Calculated properties

At the DFT-PBE level, AlInBN₃ in P3m1 (in the GaAlBN₃ lattice) shows a mean distance to the nearest neighbour of 1.708 Å and a mean distance from the In site to its 4 nearest neighbours of 2.013 Å. At the B3LYP level, CuGaSSe in Cc (-1.2% biaxial strain in the (100) plane) shows a calculated band gap of 1.85 eV. Experiment gives unstrained CuGaSSe (I-42d) a band gap of 2.08 eV (experimental value quoted from Samanta). At the DFT-PBEsol level, VTaZrSc in Pmm2 (ε_biax = +2.25% in the (001) plane) shows a volume of 18.9 Å³/atom. At the PET-OMat-S+D3(BJ) (machine-learned potential) level, Cu2WS2Se2 in Fmm2 (-0.8% uniaxial strain along [010]) shows a volume of 21.3 Å³/atom. At the DFT-r2SCAN level, TiZrHfN₃ in Imm2 ([100] axis strained uniaxially by -1.6%) shows a volume of 11.1 Å³/atom. At the HSE06@PBE level, a two-dimensional (2D) nanosheet of Bi₂Te₂Se (+3% in-plane biaxial strain) (remark: doubtful) shows an electron affinity of 5.10 eV. At the r2SCAN+D3(BJ)-ATM level, In3P2As in Imm2 shows a bulk modulus of 67 GPa. According to DFT-PBEsol, Al₆NiCo₂ in P-3m1 has a volume of 14.8 Å³/atom.